Task: estimate the hybrid DFT (HSE06) result for Be2(BO3)(OH) (Pbca).
Answer: calculated band gap 7.72 eV

Experimentally, Cs2CuCl4 (Pnma) has a volume of 32.85 Å³/atom (diffraction).
Task: estimate the HSE06+D3 result for Cs2CuCl4 (Pnma, #62).
Answer: volume 31.6 Å³/atom

Q: What does vdW-DF-cx give for WB4 (P63/mmc, #194)?
A: The formation energy is -0.26 eV/atom.

In the lab, CoTa2O6 (P42/mnm) shows a = 4.734, c = 9.171 Å (300 K, powder X-ray diffraction).
Task: estimate the r2SCANh result for trirutile CoTa2O6.
Answer: lattice constant a 4.735 Å and lattice constant c 9.129 Å

Task: estimate the PBE+U result for double perovskite Cs2NaFeCl6 (remark: the highest polar mode's).
Answer: TO phonon at Γ 234 cm⁻¹

Experiment gives Cu3SbSe3 (Pnma) a = 7.987, b = 10.614, c = 6.837 Å (diffraction, on the paper's own axes).
Q: What does LAK give for Cu3SbSe3 (Pnma, #62)?
A: The lattice constant a is 8.127 Å, the lattice constant b is 10.742 Å and the lattice constant c is 7.233 Å.

Q: What does RPBE give for BaZnP2O7 (P-1, #2)?
A: The formation energy is -2.24 eV/atom.

In the lab, Ca3Ga3TaSi2O14 (P321) shows a = 8.098, c = 4.977 Å (single crystal, 100 K, single-crystal X-ray diffraction).
Task: estimate the hybrid DFT (HSE06) result for CTGS (Ca3Ga3TaSi2O14).
Answer: lattice constant a 8.132 Å and lattice constant c 4.981 Å

Measurements on RhSn2 (I4/mcm) find a volume of 19.25 Å³/atom (diffraction).
Q: What does DFT (PBEsol) give for RhSn2 (I4/mcm, #140)?
A: The volume is 19.4 Å³/atom.

Task: estimate the rVV10 result for calcite-type ZnCO3.
Answer: calculated least direct gap 4.39 eV

Task: estimate the r2SCAN0 result for BeAlSiO4(OH) (P21/c, #14).
Answer: calculated least direct gap 9.00 eV

Measurements on AgGaSe2 (I-42d) find a bulk modulus of 59.8 GPa (chalcopyrite).
Q: What does BEEF-vdW give for chalcopyrite AgGaSe2?
A: The bulk modulus is 45 GPa.

Experimentally, YbPO4 (I41/amd) has a = 6.816, c = 5.966 Å (tetragonal).
Q: What does BEEF-vdW give for YbPO4 (I41/amd)?
A: The lattice constant a is 6.974 Å and the lattice constant c is 6.092 Å.

Q: What does rVV10 give for Hf2SnC MAX phase?
A: The volume is 17.8 Å³/atom.

Task: estimate the BEEF-vdW result for KEuSiS4 (P21, #4).
Answer: lattice constant a 6.689 Å, lattice constant b 6.757 Å, lattice constant c 8.740 Å and cell angle β 107.39 degrees

As measured, YbAl2 (Fd-3m) has a = 7.884 Å (powder XRD).
Q: What does LAK give for cubic Laves phase YbAl2?
A: The lattice constant a is 7.862 Å.